DFT results

Compound	Space group	System	Functional	Result	observed
Ba3Hf2O7	I4/mmm	-	HSE06	theoretical direct band gap 5.28 eV; theoretical band gap with SOC 5.16 eV; crystallographic density Dx 7.72 g/cc; formation energy with respect to competing phases -1 meV atom⁻¹	-
lithium tungstate (Li2WO4)	C2/c	-	r2SCAN	theoretical band gap Eg 5.47 eV	Li2WO4 (R-3): optical gap = 4.1 eV (direct allowed Tauc fit, UV-Vis Kubelka-Munk Tauc plot)
LiGdCl4	I41/a	-	r2SCAN	crystallographic density Dx 3.68 g/cc; formation energy with respect to competing phases 1 meV atom⁻¹; E_coh 4.22 eV per atom	-
AgFeOF2	Pmma	-	r²SCAN+U	net magnetic moment μ 0.00 μ_B/atom	-
LiYO2	P21/c	-	PBEsol	V/N 10.8 A^3/atom	-
CeNiAl4	Cmcm	-	PBE	net magnetic moment μ 0.00 μ_B/atom	-
ZrPtH	P4/nmm	-	r2SCAN	V/N 13.3 A^3/atom	-
PbOs2O6	Cmmm	-	r2SCAN	theoretical band gap Eg 0.33 eV	-
Sr2MnWO6	I4/m	-	r²SCAN+U	net magnetic moment μ 0.00 μ_B/atom	-
Rb2Y2FeO5	P1	-	r²SCAN+U	net magnetic moment μ 0.00 μ_B/atom	-
Sc5Ga3	I4/mcm	non-spin-polarized	r2SCAN	V/N 20.2 A^3/atom	-
ScIr3Al2	P-3m1	-	r2SCAN	crystallographic density Dx 12.99 g/cc; formation energy with respect to competing phases 10 meV atom⁻¹; E_coh 6.50 eV per atom; Fermi-level density of states 0.12 per eV per atom	-
GeBr	P-3m1	-	HSE06	theoretical direct band gap 0.89 eV	-
CeMn3Ru4O12	Im-3	-	r²SCAN+U	crystallographic density Dx 6.95 g/cc; formation energy with respect to competing phases 58 meV atom⁻¹; Fermi-level density of states 0.39 per eV per atom	-
Mn2Ni4GaGe	C2/m	-	r2SCAN	crystallographic density Dx 8.44 g/cc; formation energy with respect to competing phases 1 meV atom⁻¹; E_coh 4.32 eV per atom; Fermi-level density of states 0.36 per eV per atom	-
CrVO5	Cc	-	r²SCAN+U	net magnetic moment μ 0.00 μ_B/atom	-
Te4Se5	P1	-	r²SCAN+rVV10	ΔEf -0.01 eV per atom	-
K2NaS3	Amm2	-	HSE06	theoretical band gap Eg 2.42 eV	-
CuAuF6	R-3	-	r2SCAN	ΔEf -1.37 eV per atom	-
Li4CrS2Br3	P-3m1	-	r2SCAN	theoretical band gap Eg 1.66 eV	-
ordered Rb0.5Li0.5Br	I-42d	-	r2SCAN	crystallographic density Dx 3.29 g/cc; formation energy with respect to competing phases 37 meV atom⁻¹; E_coh 3.08 eV per atom	-
CdGa4Sb4Te	Imm2	-	HSE06	theoretical band gap Eg 0.86 eV	CdGa4Sb4Te (alloy, F-43m): band gap = 0.8 eV (300 K, handbook value)
Ba2NiTcO6	P63mc	-	r²SCAN+U	net magnetic moment μ 0.30 μ_B/atom	-
CsN3	C2/m	-	r²SCAN+rVV10	V/N 20.0 A^3/atom	-